Calculated properties

compound  symmetry  case  experiment  method  remark  highest Γ-point phonon frequency [cm^-1]
A15 V₃Ir  No. 223  +3.6% biaxial strain in the (111) plane, other dimensions held  -  PBEsol  without LO-TO splitting  296
Pb₂CdI₆  No. 162  -  -  LDA  without LO-TO splitting  132
KLiZnSe₂  No. 119  -  -  SOGGA  without LO-TO splitting  387
Hf2CoN  Cmcm  -1.6% uniaxial strain along [010]  -  PBEsol  without LO-TO splitting  513
In₃NPAs  No. 156  -  -  PBEsol  without LO-TO splitting  493
ordered Ge₀.₅Si₂.₅C  No. 38  at 4.5 GPa  -  GFN1-xTB (tight binding)  without LO-TO splitting  552
Ba4Ge2SeS7  P1  on the lattice of Ba4Si2SeS7  -  r2SCAN  without LO-TO splitting  408
Ti3MoC3N  Amm2  -  -  SevenNet-l3i5 (machine-learned potential)  without LO-TO splitting  731
Ga2Al3P3As2  Imm2  at 3 GPa  -  r2SCAN  without LO-TO splitting  452
Ga3AlP2Sb2  R3m  +2.4% uniaxial strain along [11-20]  -  vdW-DF2  without LO-TO splitting  389
BaWF6  P312  -  -  PET-MAD-S 1.6 (machine-learned potential)  without LO-TO splitting  638
ordered Ba₀.₅Ca₀.₅S  No. 166  -  -  HSE06  without LO-TO splitting  249
LaAg  No. 221  on the lattice of LaIn  -  PBEsol  without LO-TO splitting  77
MgLu₃O  No. 221  +1% biaxial strain in the (111) plane  -  PET-OMAD-S (machine-learned potential)  without LO-TO splitting  348
wurtzite AlSb  No. 186  -1.5% biaxial strain in the (0001) plane  unstrained AlSb (F-43m): highest zone-centre phonon = 319 cm⁻¹ (infrared reststrahlen reflectivity)  PBEsol  without LO-TO splitting  325
ZrPd₂  No. 139  on the lattice of TiPd2  -  PBEsol  without LO-TO splitting  216